First-principles data

| crystal | space group | experiment | functional | remark | result |
|---|---|---|---|---|---|
| Y3Sc2Ga3N8 | Cm | - | DFT-PBEsol | doubtful | hole conductivity effective mass (directional harmonic mean) 1.525 m0 |
| InScN2 | I-42d | - | DFT-PBEsol | - | hole conductivity effective mass (directional harmonic mean) 1.624 m0; energy difference ΔE with respect to the P3m1 phase 26.16 meV per atom |
| MnSe (manganese selenide) | P6_3/mmc | MnSe (P63mc): volume = 24.70 Å³/atom (diffraction) | DFT-PBE | not the ground state | V/N 19 A^3/atom |
| Zr3SiC4 | P-43m | - | DFT-PBEsol | - | theoretical E_gap 0.0 eV |